MgGeN2 (11-20) (P3m1), t_film = 6.4 Å; SCAN; calculated band gap 1.32 eV [observed: MgGeN2 (Pna21): band gap 4.28 eV (film, optical transmittance)]
FeAsS (010) (P21/c), t_film = 5.6 Å; HSE06 (remark: doubtful); valence band maximum below the vacuum level 5.14 eV